DFT results

Task: estimate the r²SCAN+D3 result for inverse Heusler Fe2CoGa.
Answer: net spin moment 1.58 μ_B/atom
In the lab, Fe2CoGa (L2_1, Fm-3m) shows a saturation moment per atom of 1.27 μB.

Task: estimate the r²SCAN+rVV10 result for FeV2O4 (space group #227) (remark: in its own antiferromagnetic order).
Answer: net spin moment 0.00 μ_B/atom
In experiments on FeV2O4 (Fd-3m), the saturation moment per atom is 0.151 μB (spinel, 4 K).

Q: What does RPBE give for Cr3Ir (space group Pm-3n) (remark: in its own antiferromagnetic order)?
A: The net spin moment is 0.00 μ_B/atom.

Q: What does BLYP give for MgCr2O4 (space group Fd-3m) (remark: in its own antiferromagnetic order)?
A: The net spin moment is 0.00 μ_B/atom.

Task: estimate the revPBE+D3 result for GdRh2Si2 (space group #139) (remark: in its own antiferromagnetic order).
Answer: net spin moment 0.00 μ_B/atom

Task: estimate the revPBE result for Cr5Ge3 (space group #140) (remark: in its own antiferromagnetic order).
Answer: net spin moment 0.00 μ_B/atom

Q: What does rev-vdW-DF2 give for gamma′-Fe4N (space group Pm-3m)?
A: The net spin moment is 1.93 μ_B/atom.
In experiments on it, the saturation moment per atom is 1.8 μB.

Task: estimate the DFT-r2SCAN result for LaRu4P12 (space group Im-3).
Answer: net spin moment 0.00 μ_B/atom

Q: What does r²SCAN0 give for perovskite YTiO3 (space group Pnma)?
A: The net spin moment is 0.20 μ_B/atom.
Measurements on it find a saturation moment per atom of 0.16 μB (orthorhombic GdFeO3-type perovskite, single crystal, magnetometry).

Task: estimate the PBE+D3 result for rock-salt CrN (space group #225) (remark: in its own antiferromagnetic order).
Answer: net spin moment 0.00 μ_B/atom

Q: What does r²SCANh give for Pb2MnO4 (space group P-421c) (remark: in its own antiferromagnetic order)?
A: The net spin moment is 0.00 μ_B/atom.

Task: estimate the r²SCAN0 result for hematite (Fe2O3) (remark: in its own antiferromagnetic order).
Answer: net spin moment 0.00 μ_B/atom
Experimentally, it has a saturation moment per atom of 0.002 μB (α (hematite), in a saturating field, along perpendicular to [111], weak ferromagnetic moment of canted antiferromagnet).

Q: What does B3LYP give for olivine LiMnPO4 (remark: in its own antiferromagnetic order)?
A: The net spin moment is 0.00 μ_B/atom.

Q: What does vdW-DF2 give for Ca2CuO3 (space group #71) (remark: in its own antiferromagnetic order)?
A: The net spin moment is 0.00 μ_B/atom.

Task: estimate the B3LYP result for spinel FeCr2S4.
Answer: net spin moment 0.29 μ_B/atom
As measured, it has a net moment of 0.269 μB/atom (at 4.2 K, by magnetometry, on a single crystal).

Q: What does HSE06+D3 give for spinel CdCr2Se4 (remark: D3 may have made this false)?
A: The net spin moment is 0.86 μ_B/atom.
In the lab, CdCr2Se4 (Fd-3m) shows a saturation moment per atom of 0.771 μB (spinel, 4 K).

Task: estimate the B3LYP result for spinel CdFe2O4 (space group Fd-3m) (remark: in its own antiferromagnetic order).
Answer: net spin moment 0.00 μ_B/atom

Task: estimate the DFT-PBEsol result for CuAl2O4 spinel.
Answer: net spin moment 0.14 μ_B/atom

Task: estimate the DFT-PBEsol result for B2 ZrCo.
Answer: net spin moment 0.12 μ_B/atom

Q: What does DFT-PBEsol give for alpha-Na2IrO3?
A: The net spin moment is 0.17 μ_B/atom.

Task: estimate the LAK result for PrFe4P12 (space group #204) (remark: 4f moments left out).
Answer: net spin moment 0.04 μ_B/atom

Task: estimate the revTPSS result for 1T-NiTe2.
Answer: net spin moment 0.00 μ_B/atom

Q: What does HSE06+D3 give for C40 NbSi2?
A: The net spin moment is 0.00 μ_B/atom.

Q: What does r²SCANh give for CaFe4Sb12 skutterudite (remark: in its own antiferromagnetic order)?
A: The net spin moment is 0.00 μ_B/atom.